film of copper(001) on lanthanum oxyorthosilicate (−101) by r²SCAN+rVV10 with HSE06 band edges → electron injection barrier 2.57 eV
cesium bromide (110) (Pm-3m) grown on InGaP2(001) (P-4m2) [zincblende (100)] by r²SCAN+rVV10 → work of separation W_sep 0.341 J/m2, minimum interfacial distance 2.51 Å, interfacial dipole shift -1.21 eV
Ge4As2Te7(0001) (R-3m) grown on cadmium bromide (0001) (P6_3mc) [4H polytype] by r²SCAN+rVV10 → work of separation W_sep 0.254 J/m2, minimum interfacial distance 3.99 Å, interfacial dipole shift 0.0528 eV
Sr3MgO [Pm-3m] by r²SCAN → E_f -1.15 eV atom⁻¹
CoGa(110) (Pm-3m) grown on lanthanum oxide (110) (Ia-3) by r²SCAN+rVV10 → minimum interfacial distance 1.93 Å, interfacial dipole shift 2.42 eV
sodium(100) (Im-3m) grown on PrCd(100) (Pm-3m), fit 3 by r²SCAN+rVV10 → work of separation W_sep 1.05 J/m2, minimum interfacial distance 3.01 Å, work function of Na minus that of PrCd -1.29 eV
ScPt3(100) (Pm-3m) grown on hafnium disilicide (010) (Cmcm) by r²SCAN+rVV10 → work of separation W_sep 4.45 J/m2, minimum interfacial distance 2.33 Å, work function of ScPt3 minus that of HfSi2 0.998 eV
SrSc2Te4 [Pnma] by a fit to the RPA's screening (on r²SCAN's bands) → reciprocal screening length 1.19 Å⁻¹
δ′-strontium metasilicate by r²SCAN → bulk modulus 86 GPa; vs observed: SrSiO3 (Pm-3m): bulk modulus = 211 GPa (diamond-anvil cell P-V data)
barium telluride (100) (Fm-3m)/silver pertechnetate (101) (I4_1/a) by r²SCAN+rVV10 with HSE06 band edges → hole barrier from BaTe into AgTcO4 2.11 eV, electron barrier from AgTcO4 into BaTe 1.64 eV
Fm-3m TaN(100) on P63/mmc Zr(10-11) by r²SCAN+rVV10 → work of separation W_sep 3.84 J/m2, minimum interfacial distance 2.21 Å, work function of TaN minus that of Zr -0.808 eV
ZnPdF6(0001) (R-3) grown on tin dioxide (100) (P4_2/mnm) by r²SCAN+rVV10 → work of separation W_sep 0.549 J/m2, minimum interfacial distance 1.94 Å, interfacial dipole shift 2.94 eV
Rh(111) on HfO2(111) (baddeleyite structure) by r²SCAN+rVV10 (remark: this method failed a lab check: a work of adhesion's change between two substrates) → work of separation W_sep 1.45 J/m2, interfacial work of adhesion (bounded above by 2γ of the metal) 1.45 J/m2, wetting angle θ 117 deg
molybdenum dioxide (010) (P2_1/c) grown on Te4O9(0001) (R-3) by r²SCAN+rVV10 (remark: this method failed a lab check: work of separation) → work of separation W_sep 0.315 J/m2
Co2FeGa [Fm-3m] by r²SCAN → mass per unit volume 8.86 g/cc, energy relative to competing phases -14 meV per atom, cohesive energy (E_coh) 4.49 eV atom⁻¹, total density of states (TDOS) at E_F 0.34 per eV per atom
BaMo on amorphous Al2O3 by r²SCAN with HSE06 band edges (remark: a learned potential made the glass; doubtful) → hole injection barrier 5.07 eV
Zn(0001) on ZnF2(110) (rutile structure) by r²SCAN+rVV10 with HSE06 band edges → electron injection barrier 0.466 eV
indium monosulfide (100) (Pnnm) grown on hafnium triselenide (101) (P2_1/m) by r²SCAN+rVV10 → work of separation W_sep 0.271 J/m2, minimum interfacial distance 2.65 Å, interfacial dipole shift 1.07 eV
niobium on InGaAs2(001) by r²SCAN → interface energy E_int 0.122 J/m2
film of palladium(001) on corundum-type alumina(0001) by r²SCAN+rVV10 with HSE06 band edges → electron injection barrier 5.55 eV
strontium bismuth tantalate (100) (Cmc2_1)/AlGaAs2(001) (P-4m2) [zincblende (100)] by r²SCAN+rVV10 with HSE06 band edges → hole barrier from SrBi2Ta2O9 into AlGaAs2 -2.84 eV, electron barrier from AlGaAs2 into SrBi2Ta2O9 -0.851 eV
P4/nmm Ta2Se(001) on P4/nmm LaOBr(001) by r²SCAN+rVV10 with HSE06 band edges (remark: this method failed a lab check: a barrier's change between two metals on one substrate) → electron injection barrier 1.11 eV, hole injection barrier 3.91 eV
zinc telluride (110) (F-43m) grown on yttrium disilicate (110) (C2/m) by r²SCAN+rVV10 → work of separation W_sep 0.391 J/m2, minimum interfacial distance 2.01 Å, interfacial dipole shift 0.618 eV
platinum(100) (Fm-3m) grown on cadmium selenide (110) (F-43m), fit 2 by r²SCAN+rVV10 → minimum interfacial distance 2.42 Å, interfacial dipole shift 0.823 eV